{"compound": "Mn3CuF8", "space_group": "P2/m", "method": "GGA-PBEsol", "average distance from the Cu site to its 6 nearest neighbors [Å]": 2.087}
{"compound": "TiSSe", "space_group": "P-3m1", "system": "in the ZrSSe lattice", "method": "PBE+D3(BJ)", "remark": "doubtful", "mean density of states in a window of roughly ±0.2 eV centred on EF [states/eV per atom]": 0.216}
{"compound": "WIrO6", "space_group": "P4/mmm", "method": "AM05", "remark": "doubtful: the pseudopotential, basis or grid may have caused an error", "mean density of states in a window of roughly ±0.2 eV centred on EF [states/eV per atom]": 0.661}
{"compound": "Ga4Sb3Bi", "space_group": "Cm", "system": "Cm atomic arrangement with 46% mixed pairs", "method": "PET-OMat-S+D3(BJ) (machine-learned potential)", "Hill-averaged shear modulus GH [GPa]": 25.65, "polycrystalline Young's modulus (Hill) [GPa]": 65.06, "highest Γ-point phonon frequency of the simulation cell [cm-1]": 214.7, "E − E(Pm ordering) [meV per atom]": -0.590}
{"compound": "ordered Mg0.5Zn0.5Se", "space_group": "Pmn21", "method": "GGA-PBEsol", "hole conductivity effective mass (directional harmonic mean) [m_0]": 0.366, "Hill-averaged shear modulus GH [GPa]": 19.85, "polycrystalline Young's modulus (Hill) [GPa]": 53.22}
{"compound": "Sn2Ge3SiN8", "space_group": "C2/m", "system": "+0.8% uniaxial strain along [100]", "method": "AM05", "calculated direct gap Eg,dir [eV]": 0.919}
{"compound": "MoSeTe", "space_group": "P-6m2", "system": "(0001) in-plane biaxial strain of +3.6%", "method": "PW91", "remark": "doubtful: the gap is so narrow that the bands may be crossed or inverted", "calculated bandgap energy [eV]": 0.1}
{"compound": "BaPbZr2O6", "space_group": "P4/mmm", "system": "-3% uniaxial strain along [110]", "method": "revPBE", "electron band mass [m_0]": 0.50}
{"compound": "Ge2OF2", "space_group": "C2/m", "system": "(001) in-plane biaxial strain of -0.5%", "method": "r2SCAN+rVV10", "atomic volume [Å³/atom]": 15}
{"compound": "ZnSe", "space_group": "P63/mmc", "method": "rSCAN", "mean density of states in a window of roughly ±0.2 eV centred on EF [states/eV per atom]": 0.038}
{"compound": "SnGe6Pb", "space_group": "Pm", "system": "(100) in-plane biaxial strain of -2%", "method": "GFN1-xTB (tight binding)", "elastic strain energy [meV per atom]": 6.977, "mean biaxial stress (tension positive) [GPa]": -2.125}
{"compound": "ordered Ga1.5Al0.5O3", "space_group": "Cm", "system": "+1% uniaxial strain parallel to [010]", "method": "GGA-PBEsol", "elastic strain energy [meV per atom]": 0.800, "uniaxial stress σ (positive in tension) [GPa]": 2.751}
{"compound": "LiNbO3", "space_group": "R3c", "system": "at 12 GPa", "method": "MACE-MPA-0 (machine-learned potential)", "enthalpy relative to the R-3c phase [meV per atom]": -44.19}
{"compound": "θ-TaN", "space_group": "P-6m2", "system": "(0001) in-plane biaxial strain of -3%", "method": "GGA-PBEsol", "lattice constant a [Å]": 2.838, "lattice parameter c [Å]": 2.909, "D_calc [g/cm³]": 15.95, "mean nearest-neighbor separation [Å]": 2.191, "shortest center-to-vertex distance in the Ta coordination polyhedron [Å]": 2.191, "maximum first-shell Ta–neighbour separation r_max [Å]": 2.191, "measured": "unstrained TaN (hexagonal, P-62m): density 14.1 g/cm³ (directly measured, not X-ray density); unstrained TaN (δ, WC type, P-6m2): a = 2.925, c = 2.876 Å (N-deficient, TaN0.80-TaN0.90)"}
{"compound": "CoNi4Cu5", "space_group": "P-6m2", "system": "(0001) in-plane biaxial strain of -0.75%", "method": "GGA-PBEsol", "remark": "doubtful", "mean density of states in a window of roughly ±0.2 eV centred on EF [states/eV per atom]": 1.124, "elastic strain energy [meV per atom]": 2.201, "mean biaxial stress (tension positive) [GPa]": -3.500}
{"compound": "HfO2", "space_group": "Pca21", "method": "GGA-PBEsol", "total energy relative to the CaF₂-type structure [meV per atom]": -48.01}
{"compound": "SrGa2", "space_group": "P6/mmm", "system": "-0.8% uniaxial strain along [1-100]", "method": "r²SCAN", "atomic volume [Å³/atom]": 26}
{"compound": "PbAl2ZrO6", "space_group": "I-42m", "method": "GGA-PBEsol", "atomic volume [Å³/atom]": 10}
{"compound": "Ru", "system": "(11-20) in-plane biaxial strain of -2.4%", "method": "GFN1-xTB (tight binding)", "elastic strain energy [meV per atom]": 26.66, "mean biaxial stress (tension positive) [GPa]": -13.21}
{"compound": "ordered In0.75Ga0.25As", "space_group": "P-43m", "system": "in the In3GaSb4 lattice", "method": "PET-OMAD-S (machine-learned potential)", "remark": "without LO-TO splitting", "highest phonon wavenumber at q = 0 (without LO–TO splitting) [cm-1]": 169}
{"compound": "ordered Ga0.25Al0.75P0.25As0.75", "space_group": "Cm", "system": "-0.8% uniaxial strain parallel to [010]", "method": "GFN1-xTB (tight binding)", "elastic strain energy [meV per atom]": 0.384, "uniaxial stress σ (positive in tension) [GPa]": -0.693}
{"compound": "Sr2TiSnO6", "space_group": "P4/mmm", "method": "GGA-PBE", "incompressibility [GPa]": 155}
{"compound": "CaPd2As2", "space_group": "I4/mmm", "system": "(001) in-plane biaxial strain of -3%", "method": "r²SCAN", "lowest zone-centre optic mode frequency (negative when imaginary) [cm-1]": 55.09}
{"compound": "PbGe", "space_group": "P63mc", "method": "LAK", "atomic volume [Å³/atom]": 35}
{"compound": "ordered Sn0.625Si0.375", "space_group": "Cm", "method": "TPSS", "remark": "doubtful: it includes the strain energy of another functional's geometry", "ΔEf [eV atom⁻¹]": 0.2}
{"compound": "cubic PbTiO3", "space_group": "Pm-3m", "method": "GGA-PBEsol", "lowest zone-centre optic mode frequency (negative when imaginary) [cm-1]": -147.0, "one-third of the trace of the high-frequency dielectric tensor": 8.635, "measured": "PbTiO3 (P4mm): electronic permittivity 6.25"}
{"compound": "IrWO5", "space_group": "Amm2", "method": "GGA-PBE", "ΔEf [eV atom⁻¹]": -1.4}
{"compound": "SiO2", "space_group": "P6222", "system": "(0001) in-plane biaxial strain of +1.5%", "method": "PET-OMat-S (machine-learned potential)", "remark": "without LO-TO splitting", "highest phonon wavenumber at q = 0 (without LO–TO splitting) [cm-1]": 1149, "measured": "unstrained SiO2 (rutile (stishovite), P42/mnm): highest zone-centre phonon 967 cm⁻¹ (Raman scattering)"}
{"compound": "ordered GaSe0.25S0.75", "system": "two-dimensional crystal, uniaxial strain εyy = -1.6%, y in-plane and ⊥ shortest lattice vector", "method": "PET-OMat-S (machine-learned potential)", "elastic strain energy [meV per atom]": 1.594, "uniaxial stress as force per unit width (positive for tension) [N/m]": -1.094}
{"compound": "ordered ZrSSe0.5Te0.5", "system": "two-dimensional crystal", "method": "PET-OMat-S (machine-learned potential)", "ΔEf [eV atom⁻¹]": -1.2}
{"compound": "FeCo2Ni", "space_group": "P4/mmm", "system": "-2% uniaxial strain along [100]", "method": "LDA", "lattice parameter c [Å]": 3.462, "D_calc [g/cm³]": 9.533, "mean nearest-neighbor separation [Å]": 2.416, "shortest center-to-vertex distance in the Fe coordination polyhedron [Å]": 2.416, "maximum first-shell Fe–neighbour separation r_max [Å]": 2.451, "average lateral strain [%]": 0.831}
{"compound": "WAsBr", "space_group": "P3m1", "method": "MACE-MPA-0 (machine-learned potential)", "remark": "doubtful: it includes the strain energy of another functional's geometry", "E − E(P63mc ordering) [meV per atom]": 45.34}